Simulation summary

crystal  space group  experimental value  theory  volume [Å³ per atom]
TaMnIr2  I4/mmm  -  DFT (r2SCAN)  15.1
Ca2CrMoO6  C2/m, #12  -  r2SCAN+U  11.4
ScInSe3  R3m  -  r2SCAN+rVV10  26.4
Mn3Fe  P4/mmm, #123  -  DFT (r2SCAN)  13.1
Y2ThC2  P-3m1, #164  -  vdW-DF3-opt2  21.5
Heusler LaAg2In  -  volume 22.90 Å³/atom (diffraction)  DFT (r2SCAN)  23.3
TiPtGa  P6_3/mmc, #194  -  DFT (r2SCAN)  15.3
Ta5GaSn2  I4/mcm, #140  -  DFT (r2SCAN)  18.1
hexagonal Ni3In  -  -  DFT (PBEsol)  12.5
Sn4TeSe3  Pm, #6  -  optB86b-vdW  28.4
PdAuSb2  P-3m1, #164  -  DFT (r2SCAN)  22.3
InPF6  R-3m  -  DFT (r2SCAN)  15.0
K2HoF5  Pnma  -  r2SCAN+rVV10  15.4
Bi3AsTe3  R3m  -  HSE06+D3  30.4
Ta8Zn  I4/mmm, #139  -  r2SCAN+rVV10  17.5
LiGa  Fd-3m  volume 14.67 Å³/atom (diffraction)  r2SCAN+rVV10  14.5
NiV2Te2O10  P-1, #2  volume 11.92 Å³/atom (293 K, diffraction)  r2SCAN+U  11.9
KAgIn  Cmcm, #63  -  DFT (r2SCAN)  29.9
vanadium(III) oxide  C2/c, #15  volume 10.01 Å³/atom (diffraction)  DFT (r2SCAN)  9.9
Ba3AlO5  P4/mbm, #127  -  r2SCAN0  17.2
NbRu2Zn  P4/mmm, #123  -  DFT (r2SCAN)  14.6
CrTeSe4  P2/m, #10  -  r2SCAN+rVV10  23.9
In7V8WO32  C2/m, #12  -  HSEsol  13.2
MnZn5  Cmmm, #65  -  DFT (r2SCAN)  13.9